| compound | symmetry | system | expt. | theory | remark | highest phonon wavenumber at q = 0 (without LO–TO splitting) [cm⁻¹] |
|---|---|---|---|---|---|---|
| Hg3SbI3 | Pm, No. 6 | - | - | DFT (r2SCAN) | without LO-TO splitting | 181 |
| H2SeCl | P1, No. 1 | under an applied pressure of 8 GPa | - | rVV10 | without LO-TO splitting | 2213 |
| Sc2GaP | Cmcm | - | - | PET-OMat-S (machine-learned potential) | without LO-TO splitting | 355 |
| Mo2Al3 | P4/m | - | - | hybrid DFT (HSE06) | without LO-TO splitting | 445 |
| ZnMg4S5 | R3m, No. 160 | - | - | hybrid DFT (HSE06) | without LO-TO splitting | 417 |
| PtMn2Ge | P4/mmm, No. 123 | - | - | AM05 | without LO-TO splitting | 272 |
| wurtzite BP | P63mc | +1.6% uniaxial strain along [11-20] | unstrained BP (zinc blende, F-43m): highest zone-centre phonon = 794 cm⁻¹ (300 K, Raman scattering) | GFN1-xTB (tight binding) | without LO-TO splitting | 783 |
| Be3MgS2Te2 | R3m, No. 160 | - | - | DFT (r2SCAN) | without LO-TO splitting | 612 |
| In4HgP4Se | R3m, No. 160 | - | - | DFT-PBEsol | without LO-TO splitting | 323 |
| HgMg3S4 | Cmmm, No. 65 | - | - | DFT-PBEsol | without LO-TO splitting | 318 |
| ZnRb2GeSe4 | I-42m, No. 121 | - | - | PET-OMAD-S (machine-learned potential) | without LO-TO splitting | 272 |
| Pd2B | Pnnm, No. 58 | -1.2% isotropic strain within the (100) plane | - | DFT (r2SCAN) | without LO-TO splitting | 580 |
| Cd3ZnSe2Te2 | P3m1 | - | - | vdW-DF2 | without LO-TO splitting | 170 |
| Ga3Sc2La | P4/mmm, No. 123 | +1.6% isotropic strain within the (001) plane | - | vdW-DF-cx | without LO-TO splitting | 229 |
| Zr8CN | Fm-3m, No. 225 | - | - | DFT (r2SCAN) | without LO-TO splitting | 510 |
| AlIrRuHf | F-43m, No. 216 | uniaxial [111] strain of -1% | - | MACE-MPA-0 (machine-learned potential) | without LO-TO splitting | 300 |
| ScNaF4 | P4/mmm | - | - | DFT-PBEsol | without LO-TO splitting | 454 |
| YAgTe2 | R3m, No. 160 | - | - | vdW-DF-cx | without LO-TO splitting | 221 |
| TiZrHfTe6 | P3m1, No. 156 | - | - | r2SCAN+D3(BJ) | without LO-TO splitting | 254 |
| Zr3Sc | Pmm2, No. 25 | - | - | DFT-PBEsol | without LO-TO splitting | 206 |
| LaPtIn3 | I4mm | +1% biaxial strain in the (001) plane | - | DFT (r2SCAN) | without LO-TO splitting | 189 |
| In2Si2O7 | C2/m, No. 12 | uniaxial [001] strain of +1% | unstrained In2Si2O7 (C2/m): highest zone-centre phonon = 1175 cm⁻¹ (infrared spectroscopy) | DFT-PBEsol | without LO-TO splitting | 1119 |
| TiHfO4 | I41/amd, No. 141 | - | - | DFT (r2SCAN) | without LO-TO splitting | 930 |
| PdTa2Si2 | Immm, No. 71 | - | - | PET-OMat-S (machine-learned potential) | without LO-TO splitting | 475 |